PBE run on Ag3AuCu2Sn2 (Amm2), -2.25% biaxial strain in the (001) plane (remark: doubtful) finished: strain energy E_s = 4.304 meV atom⁻¹
PBE+D3(BJ) run on TiMo2VTe8 (Pm), -2.4% biaxial strain in the (001) plane finished: atomic volume = 23.3 Å3/atom
PBE run on fluorite-type NiSi2 finished: density of states N(E) averaged over approximately E_F ± 0.2 eV = 0.295 states/eV per atom, mean Fermi speed = 6.650 10⁵ m/s
r2SCAN run on PdAu3Sn (#156), biaxially strained by -2.25% in the (0001) plane finished: atomic volume = 19.4 Å3/atom
PBEsol run on ordered Hg0.5Zn0.5S (#156), biaxially strained by -0.5% in the (10-10) plane finished: atomic volume = 22.1 Å3/atom
PBEsol run on Tl2SnCl6 (Fm-3m), -2.4% biaxial strain in the (001) plane finished: calculated min. direct gap = 2.095 eV
PW91 run on MgSnN2 (R3m) finished: min. optical phonon freq. at Γ (imag. as negative) = 114.7 1/cm
WC run on BiInSe3, nanosheet, isotropic in-plane strain of +0.75% finished: calculated min. direct gap = 1.454 eV
MACE-MPA-0+D3(BJ) (machine-learned potential) run on ordered In0.625Ga0.375S (#156) finished: B_0 = 26 GPa
r2SCAN run on RbAu5 (#191), strained +1.8% in shear between [1-100] and [11-20] finished: density of states N(E) averaged over approximately E_F ± 0.2 eV = 0.211 states/eV per atom, strain energy E_s = 0.558 meV atom⁻¹, shear stress = 0.427 GPa
SevenNet-0 (machine-learned potential) run on MnCoNi4Al4 (#99) finished: min. optical phonon freq. at Γ (imag. as negative) = 68.23 1/cm
r2SCAN run on alpha-CdSO4 finished: calculated min. direct gap = 3.879 eV
MACE-MPA-0 (machine-learned potential) run on GdB5C (#99) finished: elastic constant C11 = 413.4 GPa, elastic constant C12 = 88.25 GPa, elastic constant C13 = 80.35 GPa, elastic constant C33 = 446.6 GPa, elastic constant C44 = -79.43 GPa
PBE+U run on AlB2-type HoB2 (remark: doubtful) finished: density of states N(E) averaged over approximately E_F ± 0.2 eV = 0.325 states/eV per atom, spin polarisation in the vicinity of the Fermi level = -2.93 %
PBE run on Sn3SiO8 (R-3) (remark: doubtful) finished: ε(0) = 27.6
PBEsol run on sarcopside-type Ni3P2O8 (P21/c) finished: minimum first-shell coordination distance d_min of Ni = 1.989 Å, distance from Ni to its farthest first-shell neighbor = 2.145 Å
GFN1-xTB (tight binding) run on MoSSe (#186) (remark: doubtful: it relaxed to a cell whose proportions differ from the given one's by over 8%) finished: atomic volume = 18.9 Å3/atom
HSE06@PBE run on zinc-blende GaAs finished: calculated band-gap energy = 1.24 eV; vs experiment: band gap 1.43 eV (bulk)
LDA run on MgSnO2 (P21/m), +3.6% shear strain between [001] and [010] finished: calculated min. direct gap = 2.300 eV
PBE+D3(BJ) run on Au2CdInSn (#187) finished: atomic volume = 22.9 Å3/atom
PET-OMAD-S (machine-learned potential) run on W6ZnSiS6 (#174) (remark: without LO-TO splitting) finished: ω_max(Γ) = 377 1/cm
r2SCAN run on CuCrO2 (#12) finished: atomic volume = 10.8 Å3/atom; vs experiment: CuCrO2 (R-3m): volume 10.91 Å³/atom (diffraction)
LDA (VWN) run on Se (#51) finished: density of states N(E) averaged over approximately E_F ± 0.2 eV = 0.460 states/eV per atom, mean Fermi speed = 10.01 10⁵ m/s
PET-OMat-S (machine-learned potential) run on PbCdSSe (#160) finished: atomic volume = 25.3 Å3/atom
PBEsol run on orthorhombic MgSiN2, +1.2% [010] uniaxial strain (remark: without LO-TO splitting) finished: ω_max(Γ) = 944 1/cm; vs experiment: unstrained MgSiN2 (wurtzite-derived orthorhombic, Pna21): highest zone-centre phonon 1026 cm⁻¹ (powder, Raman)
MACE-MPA-0+D3(BJ) (machine-learned potential) run on TiSn2S5Se (#156) finished: elastic constant C44 = 10.55 GPa
revPBE run on LaRh3B (#221), +2.25% [001] uniaxial strain finished: density of states N(E) averaged over approximately E_F ± 0.2 eV = 0.790 states/eV per atom, strain energy E_s = 5.179 meV atom⁻¹, uniaxial stress (+ tensile, − compressive) = 4.508 GPa
PBE run on HfTaSi (Amm2), +3% uniaxial strain along [010] finished: distance from Ta to its farthest first-shell neighbor = 2.970 Å, strain averaged over the two transverse directions = -1.176 %
PBEsol run on Zr8C3N5 (#12), ordered, space group C2/m, 46% unlike pairs finished: atomic volume = 12.2 Å3/atom
PET-MAD-S 1.6 (machine-learned potential) run on CoNi2Al3 (#123) finished: atomic volume = 11.6 Å3/atom
non-SCC DFTB (tight binding) run on β-tridymite SiO2, under uniaxial strain of +1.6% in the [0001] direction, other dimensions fixed finished: strain energy E_s = 3.472 meV atom⁻¹, uniaxial stress (+ tensile, − compressive) = 4.270 GPa
PET-MAD-S 1.6 (machine-learned potential) run on LaRhSi3 (#107) finished: atomic volume = 17.8 Å3/atom